{"compound": "Ba3Sr5Pb16", "space_group": "Pm", "method": "GGA-PBEsol", "volume [Å³/atom]": 34}
{"compound": "Sc2Co3Ga", "space_group": "R-3m", "system": "at 5 GPa", "method": "HSE03", "volume [Å³/atom]": 13}
{"compound": "SnLa2PbO6", "space_group": "R3", "method": "r²SCAN", "volume [Å³/atom]": 16}
{"compound": "Li3Ta2NbO9", "space_group": "Cmmm", "method": "r²SCANh", "volume [Å³/atom]": 12}
{"compound": "Ti4SbN2S", "space_group": "P-6m2", "method": "GGA-PBEsol", "volume [Å³/atom]": 13}
{"compound": "W5Cr3", "space_group": "Im-3m", "method": "GGA-PBEsol", "volume [Å³/atom]": 14}
{"compound": "TaNO", "space_group": "I41md", "system": "-3% biaxial strain in the (001) plane", "method": "PET-MAD-S 1.6+D3(BJ) (machine-learned potential)", "volume [Å³/atom]": 13, "experiment": "unstrained TaNO (P21/c): volume 10.76 Å³/atom (diffraction)"}
{"compound": "Rb2InBiI6", "space_group": "R-3", "system": "-1.2% biaxial strain in the (11-20) plane", "method": "PET-MAD-S 1.6 (machine-learned potential)", "volume [Å³/atom]": 47}
{"compound": "SnCu2SiS4", "space_group": "I-42m", "method": "HSE", "volume [Å³/atom]": 20}
{"compound": "HgMnSeTe", "space_group": "P3m1", "method": "PET-OMat-S (machine-learned potential)", "remark": "not the ground state", "volume [Å³/atom]": 31}
{"compound": "Mg3Ga3Si2TaO14", "space_group": "P321", "method": "r²SCAN+D3(BJ)", "volume [Å³/atom]": 11}
{"compound": "Hg2Be3Se3Te2", "space_group": "Cm", "method": "HSE", "volume [Å³/atom]": 23}
{"compound": "chalcopyrite AlAgS2", "system": "+1.2% (110) biaxial strain", "method": "GGA-PBEsol", "volume [Å³/atom]": 21, "experiment": "unstrained AlAgS2 (I-42d): volume 20.80 Å³/atom (diffraction)"}
{"compound": "VTaMg4As6", "space_group": "Cm", "method": "GGA-PBEsol", "volume [Å³/atom]": 25}
{"compound": "RuSi2", "space_group": "I4/mcm", "method": "LDA", "volume [Å³/atom]": 14}
{"compound": "Y2PS", "space_group": "C2/m", "method": "vdW-DF3-opt1", "volume [Å³/atom]": 22}
{"compound": "GaInAsSb", "space_group": "P3m1", "system": "+0.75% biaxial strain in the (11-20) plane", "method": "GGA-PBEsol", "volume [Å³/atom]": 29}
{"compound": "FeScF6", "space_group": "R-3", "method": "HSE", "remark": "doubtful", "volume [Å³/atom]": 15}
{"compound": "Cu2Zn4Ni", "space_group": "I4/mmm", "method": "GGA-PBEsol", "volume [Å³/atom]": 13}
{"compound": "CuVAs", "space_group": "P4/nmm", "method": "PET-MAD-S 1.6 (machine-learned potential)", "volume [Å³/atom]": 14}
{"compound": "AuPt2Hf", "space_group": "I4/mmm", "system": "+0.5% (001) biaxial strain", "method": "r²SCAN", "volume [Å³/atom]": 17}
{"compound": "CuPt-type In0.5Ga0.5P", "method": "BEEF-vdW", "volume [Å³/atom]": 24}
{"compound": "Pb4Sr2Te5S", "space_group": "C2/m", "method": "mBEEF", "volume [Å³/atom]": 34}
{"compound": "Al2CdZnI8", "space_group": "P1", "method": "r²SCAN+D3(BJ)-ATM", "volume [Å³/atom]": 39}
{"compound": "ZrGeO4", "space_group": "Cmmm", "system": "+0.8% biaxial strain in the (010) plane", "method": "rigid-ion Morse (force field)", "volume [Å³/atom]": 11, "experiment": "unstrained ZrGeO4 (I41/a): volume 10.41 Å³/atom (diffraction)"}
{"compound": "AlB2N3", "space_group": "Imm2", "system": "under 2 GPa pressure", "method": "BEEF-vdW", "volume [Å³/atom]": 7}
{"compound": "Al4Co5Si", "space_group": "P4/mmm", "method": "SevenNet-0 (machine-learned potential)", "volume [Å³/atom]": 11}
{"compound": "YTlSe2", "space_group": "R-3m", "method": "HSE", "volume [Å³/atom]": 29}
{"compound": "B1 AlN", "method": "PBEsol+D3", "volume [Å³/atom]": 8, "experiment": "AlN (P63mc): volume 10.43 Å³/atom (diffraction)"}
{"compound": "Y2In2Se", "space_group": "C2/m", "method": "HSE", "volume [Å³/atom]": 26}
{"compound": "Cu3GeN", "space_group": "Pm-3m", "method": "HSE", "volume [Å³/atom]": 13}
{"compound": "montroydite (HgO)", "method": "HSE06+D3", "volume [Å³/atom]": 17, "experiment": "volume 16.07 Å³/atom (diffraction)"}